First-principles data

## Hf3ZrIr4Ni4 (Cm)
DFT (r2SCAN) results
density of states within about 0.4 eV of the Fermi level: 0.687 states/eV per atom
energy of mixing from HfIrNi and ZrIrNi in the Cmcm structure: 0.419 meV/atom

## monoclinic Pt3Na3K3SbTe5 (Cm, monoclinic), dopants close together
HISS results
theoretical widest gap near the Fermi level: 1.055 eV
theoretical gap between filled and empty levels: 1.055 eV

## monoclinic MgBaSiS4 (P21/m, monoclinic), neutral Mg vacancy defect, supercell size: 28 atoms, reference: pure elements
hybrid DFT (HSE06) results
formation energy: 3.71 eV

## orthorhombic Pd2P (Cmc21, orthorhombic)
MACE-MPA-0 (machine-learned potential) results
remark: doubtful: it relaxed to a cell whose proportions differ from the given one's by over 8%
formation energy: -0.42 eV/atom

## rhombohedral ordered InP0.75As0.25 (R3m, rhombohedral), (11-20) face, 6.3 Å thick layer
hybrid DFT (HSE06) results
mean distance to the nearest neighbour: 2.544 Å
distance between the film's outermost nuclei: 4.846 Å
shortest distance between two atoms: 2.511 Å

## cubic PtV15 (Pm-3m, cubic)
hybrid DFT (HSE06) results
density of states within about 0.4 eV of the Fermi level: 1.064 states/eV per atom

## hexagonal ZnLaMg2P3 (P63/mmc, hexagonal), Sb at the P position (3-fold site), sublattice concentration 1/18
HISS results
theoretical widest gap near the Fermi level: 1.261 eV
theoretical gap between filled and empty levels: 1.261 eV

## tetragonal InNb2Hf2 (I4/mmm, tetragonal), Sn at the In position, sublattice concentration 1/5
r²SCAN+SOC results
remark: doubtful: it includes the strain energy of another functional's geometry
substitution energy: -0.23 eV

## hexagonal ordered W0.75Mo0.25S1.5Te0.5 (P-6m2, hexagonal), neutral Te vacancy defect, 36-atom supercell
rev-vdW-DF2 results
mean outward shift of the defect site's first shell of neighbours: -0.158 Å
largest shift of a host atom: 0.195 Å

## hexagonal HfN (P63/mmc, hexagonal), (10-10) face, 5.4 Å thick layer
DFT-PBEsol results
surface energy: 2.29 J/m2

## monoclinic SnW2TaS8 (Cm, monoclinic), two-dimensional structure, thickness 1 layer
rVV10 results
work function: 5.93 eV

## monoclinic Ga10RhIr3Ba2 (Cm, monoclinic)
DFT (r2SCAN) results
density: 8.431 g/cm³
mean distance to the nearest neighbour: 2.569 Å
lattice constant a: 11.58 Å
lattice constant b: 7.145 Å
lattice constant c: 8.441 Å
β of the conventional cell: 111.4 °

## Ba3LaS4 (P2/c), (110) surface, 11.1 Å film
DFT (r2SCAN) results
work function: 1.39 eV

## InGa2TeSe2 (Cm), sheet, 1 layer
PBE0@PBE results
remark: doubtful
electron affinity: 3.33 eV

## monoclinic VZrHf2S8 (P2/m, monoclinic)
DFT (r2SCAN) results
density of states within about 0.4 eV of the Fermi level: 0.243 states/eV per atom
spin polarisation near the Fermi level: 72.96 %
largest spin moment on one atom: 1.233 μB

## orthorhombic Ni2PtMn2Pd2 (Amm2, orthorhombic)
DFT (r2SCAN) results
remark: not the ground state
density of states within about 0.4 eV of the Fermi level: 0.701 states/eV per atom
spin polarisation near the Fermi level: -47.70 %
largest spin moment on one atom: 4.214 μB
energy of mixing from Pd2Pt3Ni2 and Pd2Mn3Ni2 in the I4mm structure: -177.3 meV/atom

## tetragonal Cu5Ag (P4/mmm, tetragonal), (110) face, 3.7 Å thick layer
DFT (r2SCAN) results
surface energy: 1.50 J/m2

## tetragonal Al6CrHf (P4/mmm, tetragonal)
hybrid DFT (HSE06) results
density of states within about 0.4 eV of the Fermi level: 0.246 states/eV per atom
spin polarisation near the Fermi level: -30.04 %
largest spin moment on one atom: 3.355 μB

## Sc5Co4Sn (P4/mmm), (110) surface, 4.3 Å film
DFT (r2SCAN) results
remark: doubtful
largest spin moment on one atom: 1.545 μB

## TiCoNi2Al2 (Cmmm), (010) surface, 6.2 Å film
DFT-PBEsol results
density of states within about 0.2 eV of the Fermi level: 0.625 states/eV per atom

## tetragonal MoTaO4 (I41md, tetragonal)
hybrid DFT (HSE06) results
theoretical band gap: 0.00 eV

## orthorhombic ordered In0.75Ga0.25P0.75Sb0.25 (Amm2, orthorhombic)
SevenNet-0 (machine-learned potential) results
shear modulus (Hill average): 21.45 GPa
Young's modulus (Hill average): 56.38 GPa
Poisson's ratio (Hill average): 0.314
Vickers hardness (empirical estimate): 3.240 GPa
longitudinal speed of sound in a polycrystal: 4.063 km/s
transverse speed of sound in a polycrystal: 2.116 km/s

## rhombohedral Nb3TiCN3 (R3m, rhombohedral), (11-20) face, 7.7 Å thick layer
MS0 results
work function: 3.43 eV

## rutile-type PdF2
DFT (r2SCAN) results
volume: 13.5 Å³/atom
lab value: volume = 13.64 Å³/atom (diffraction)